According to PBE, 2H-SiC (under biaxial strain of +2% in the (0001) plane) has a volume of 11 A^3/atom. Experiment gives unstrained SiC (P63mc) a volume of 10.34 Å³/atom (diffraction).